| Crystal | Space group | Case | Functional | Remark | Result | lab value |
|---|---|---|---|---|---|---|
| ZnAg4Sc5 | P4/mmm | -4.5% uniaxial strain along [110], other dimensions held | HSE06 hybrid DFT | doubtful | E_strain 18.23 meV/atom | - |
| Ru3Cu4 | R3m | - | r2SCAN meta-GGA | - | ΔHf 0.19 eV/atom | - |
| C15b Ni4MgCa | - | - | r2SCAN-L | - | ΔHf -0.18 eV/atom | - |
| Bi3S4 | C2/m | - | rev-vdW-DF2 | - | N(E) within ~0.2 eV of EF 0.281 states/eV per atom | - |
| zincblende CdSe | F-43m | +1.6% biaxial strain in the (110) plane | HSE06 hybrid DFT | - | volume 29.5 Å^3/atom | unstrained CdSe (P63mc): volume = 28.05 Å³/atom (diffraction) |
| BiCaBaBr | R-3m | -1.5% uniaxial strain along [1-100] | PET-OMAD-S (machine-learned potential) | - | E_strain 0.591 meV/atom; σ_uniaxial (tensile > 0) -0.335 GPa | - |
| CaCu3Si2 | P6/mmm | - | r2SCAN meta-GGA | - | N(E) within ~0.2 eV of EF 0.344 states/eV per atom; modulus of rigidity (Hill average) 54.33 GPa; Young's modulus (Voigt–Reuss–Hill average) 138.6 GPa; elastic stiffness constant C11 156.8 GPa; elastic stiffness constant C12 68.22 GPa; elastic stiffness constant C13 60.03 GPa | - |
| NbS | P-6m2 | +0.75% biaxial strain in the (0001) plane | optB88-vdW | - | N(E) within ~0.2 eV of EF 0.662 states/eV per atom; mean magnitude of the group velocity on the Fermi surface 5.324 10⁵ m/s; E_strain 1.749 meV/atom; average in-plane normal stress (+ tensile, − compressive) 2.159 GPa | - |
| PtNi | Pmma | at 9 GPa | TM | - | N(E) within ~0.4 eV of EF 1.280 states/eV per atom; DOS spin polarization near EF -42.66 %; largest local spin magnetic moment μ_spin 0.745 μ_B | Ni0.5Pt0.5 (alloy, Fm-3m) at ambient pressure: ordered moment = 0.28 μB (for Ni, magnetic diffuse neutron scattering) |
| NiBaS2O8 | R-3 | - | LAK | - | calculated electronic band gap 3.66 eV | - |
| Mn3MoS4 | P-43m | - | DFT (PBEsol) | doubtful | net magnetic moment μ 1.12 Bohr magnetons per atom | - |
| TaNbCo2Si4 | P-4m2 | on the lattice of TaNbCo2Al4 | OFR2 | - | N(E) within ~0.2 eV of EF 0.802 states/eV per atom | - |
| TiTa3C4 | Pm-3m | - | PET-MAD-S 1.6 (machine-learned potential) | - | ΔHf -0.85 eV/atom | - |
| RbYbSe2 | R-3m | - | DFT (PBEsol) | 4f levels left out | calculated direct band gap 2.610 eV | - |
| Ti2Fe3Al | P4/mmm | - | OFR2 | - | calculated electronic band gap 0.00 eV | - |
| NiCaF6 | R-3 | - | DFT (PBEsol) | - | volume 12.8 Å^3/atom | - |
| WTiRb2N4 | I-4 | +1% biaxial strain in the (001) plane | HISS+SOC | - | calculated direct band gap 3.295 eV; mh* (harmonic average over directions) 0.672 m₀; E_strain 1.134 meV/atom; average in-plane normal stress (+ tensile, − compressive) 0.974 GPa | - |
| LiPO2 | P21/m | - | rev-vdW-DF2 | doubtful | mh* (harmonic average over directions) 1.640 m₀ | - |
| ordered Sr0.25Ca0.75Cu | P3m1 | -1% uniaxial strain along [1-100] | BEEF-vdW | - | calculated electronic band gap 0.00 eV | - |
| WCrPb2O6 | Fm-3m | +0.8% uniaxial strain along [110] | HSE06 hybrid DFT | - | net magnetic moment μ 0.20 Bohr magnetons per atom | - |
| SnIn2S4 | Cmcm | - | DFT (PBEsol) | - | volume 21.6 Å^3/atom | - |
| Ga2AsBi | I-42d | at 4.5 GPa | SOGGA11-X | doubtful: the k-mesh, or the interpolation on it, may be too coarse | volume 25.3 Å^3/atom | - |
| In3Ru | P42/mnm | - | HSE06 hybrid DFT | - | electron band mass 0.64 m₀ | - |
| WLi2NaO4 | I-42m | - | r2SCAN meta-GGA | - | calculated electronic band gap 0.00 eV | - |